Calculated properties

* Ba₄TiRe₂O₁₂ (space group R3̄m, No. 166): DFT-HSE06 sizes of the largest moments within atomic spheres (Re) 0.37 μB
* Mg₂Rh₂As (space group P4/mbm, No. 127): DFT-r2SCAN electrons per atom (filled shells, Rh 4d) 8.6, band centre from the Fermi level (filled shells, Rh 4d) -2.94 eV, electrons per atom (filled shells, As 4s) 1.6, band centre from the Fermi level (filled shells, As 4s) -12.63 eV, electrons per atom (filled shells, As 4p) 3.8, band centre from the Fermi level (filled shells, As 4p) -4.92 eV
* KCuSe (space group Cmcm, No. 63): r2SCAN+rVV10 shifted to the HSE06 gap refractive index at long wavelengths 2.12, electronic permittivity 4.49, refractive index at 589 nm 2.34, birefringence at long wavelengths 0.524, birefringence at 589 nm 0.886, onset of direct absorption at 1 per μm 2.62 eV
* Cu₂GaSeS₂ (space group Cc, No. 9): DFT-r2SCAN volume 19.2 Å³ per atom
* Sr₆YRh(BO₃)₆ (space group R3̄, No. 148): r2SCAN+SOC valence spin splitting 0.00 meV, valence spin splitting coefficient α 0.00 eV Å, conduction spin splitting 0.00 meV, conduction spin splitting coefficient α 0.00 eV Å
* RbScPuBr₆ (space group P3̄1c, No. 163): r2SCAN+rVV10 elastic constant (C11) 29.3 GPa, elastic constant (C12) 17.6 GPa, elastic constant (C13) 12.1 GPa, elastic constant (C33) 10.8 GPa, elastic constant (C44) 7.8 GPa, elastic constant (C15) 3.9 GPa
* Ta₃Nb₂Al (space group Cmmm, No. 65): DFT-r2SCAN volume 17.6 Å³ per atom
* CrIr3 (space group Pm-3m): DFT-r2SCAN energy of formation -0.25 eV per atom
* C10H6N2O2 (space group P-1): r2SCAN+rVV10 shifted to the HSE06 gap refractive index at long wavelengths 1.95, electronic permittivity 3.79, refractive index at 589 nm 2.17, birefringence at long wavelengths 0.758, birefringence at 589 nm 1.202, onset of direct absorption at 1 per μm 2.69 eV
* TlAgPuS₃ (space group Cmcm, No. 63): DFT-r2SCAN magnetisation 0.31 T
* KCrBr₂F (space group P4/mmm, No. 123): r2SCAN+U+rVV10 computed band gap 0.00 eV
* KAgSe (space group P4/nmm, No. 129): r2SCAN+rVV10 shear modulus 15.2 GPa, Young's modulus 39.7 GPa, Poisson ratio 0.31, density 4.93 g/cm³, hydrostatic bulk modulus 34.0 GPa, universal anisotropy index 0.34 [experiment: density 4.84 g/cm³ (PbFCl type, X-ray density, X-ray diffraction)]
* SrAu9Al3 (space group C2/m): DFT-r2SCAN field gradient Vzz (Sr) 1.93 ×10²¹ V/m², field gradient's asymmetry (Sr) 0.41, quadrupole coupling size (Sr) 14.2 MHz, highest NQR line (Sr) 2.33 MHz
* Al₂Te₅ (space group I4/m, No. 87): r2SCAN+rVV10 elastic constant (C16) -5.4 GPa
* AgInO(SeO₄) (space group C2/c, No. 15): DFT-r2SCAN hole mass (along b) 2.9 m_e, hole mass (at 16° from c) 4.2 m_e, hole mass (at 16° from the normal to the bc plane) 6.5 m_e
* RbK₂SbCl₆ (space group R3, No. 146): r2SCAN+rVV10 energy above hull 46 meV/atom, cohesive energy 3.14 eV/atom, density 2.48 g/cm³, formation energy with spin-orbit coupling -1.802 eV/atom
* K₄Y₃US₈ (space group R3̄m, No. 166): r2SCAN+rVV10 mean Bader basin volume (K) 20.7 Å³, mean Bader basin volume (Y) 14.7 Å³, mean Bader basin volume (U) 21.2 Å³, mean Bader basin volume (S) 33.4 Å³
* HfTi₂Ni₄As₄ (space group Pm, No. 6): DFT-r2SCAN electrons per atom (filled shells, Hf 5d) 3.3, band centre from the Fermi level (filled shells, Hf 5d) -3.38 eV, electrons per atom (filled shells, Ti 3d) 3.0, band centre from the Fermi level (filled shells, Ti 3d) -2.35 eV, electrons per atom (filled shells, Ni 3d) 8.9, band centre from the Fermi level (filled shells, Ni 3d) -2.37 eV
* AgAsS2 (space group C2/c): r2SCAN shifted to the HSE06 gap refractive index at long wavelengths 2.72, electronic permittivity 7.40, refractive index at 589 nm 3.02, birefringence at long wavelengths 0.130, birefringence at 589 nm 0.187, onset of direct absorption at 1 per μm 2.54 eV [experiment: AgAsS2 (smithite, C2/c): refractive index 3.27 (at 589 nm, uncertainty 0.09, strongly birefringent); AgAsS2 (trechmannite, R-3): size of the birefringence 0.05 (at 589 nm)]
* LaGa₃SnS₇ (space group P2₁/c, No. 14): DFT-HSE06 computed least direct gap 3.04 eV, computed band gap with spin-orbit coupling 3.02 eV, computed least direct gap with spin-orbit coupling 3.02 eV
* Cs2TlNiOF5 (space group I4mm): r2SCAN+U net moment 0.00 μB per atom
* NdCoB₅O₁₀ (space group P2₁/c, No. 14): r2SCAN+U volume 9.2 Å³ per atom [experiment: volume 9.17 Å³/atom (diffraction)]
* Y4IrGa3 (space group Pmm2): DFT-r2SCAN absorption of a small sphere in water (400 to 700 nm) 22 μm²/μm³, absorption of a small sphere in water (700 to 1350 nm) 6.6 μm²/μm³
* Sr₃Pt₇Au₂ (space group R3̄m, No. 166): DFT-r2SCAN colour CIELAB (L*) 81, colour CIELAB (a*) 1, colour CIELAB (b*) 6, colour CIELAB (C*) 6
* rutile TaO2 (space group P42/mnm): DFT-HSE06 computed band gap with spin-orbit coupling 0.00 eV [experiment: TaO2 (P42/mnm): band gap 0.3 eV (film, spectroscopic ellipsometry)]
* SrCu2GeS4 (space group Pmn21): DFT-r2SCAN energy of formation -0.89 eV per atom
* Pt6Zn5Si (space group Immm): DFT-r2SCAN interband ε2 (3 eV) 12, interband ε2 (5 eV) 6.7
* Cs2LiAmCl6 (space group Fm-3m): r2SCAN+rVV10 field gradient's asymmetry (Cl) 0.14, quadrupole coupling size (Cl) 7.62 MHz, highest NQR line (Cl) 3.82 MHz
* InSb₂Te (space group P4/mmm, No. 123): r2SCAN+rVV10 colour CIELAB (L*) 87, colour CIELAB (a*) 4, colour CIELAB (b*) -2, colour CIELAB (C*) 4
* Y2Au3Sn (space group Pmm2): DFT-r2SCAN nearest neighbours (Au–Sn) 2.69 Å, nearest neighbours (Au–Au) 2.71 Å, nearest neighbours (Y–Au) 3.12 Å
* Fe2Pt2Cu3 (space group C2/m): DFT-r2SCAN elastic constant (C46) 2.5 GPa
* C₁₀H₁₆ClN (space group P2₁, No. 4): r2SCAN+rVV10 electron density of states mass 2.8 m_e, effective density of conduction states at 300 K 1.2e+20 per cm³, distance to the next conduction band 0.30 eV, hole mass 4.8 m_e, hole density of states mass 4.1 m_e, effective density of valence states at 300 K 2.1e+20 per cm³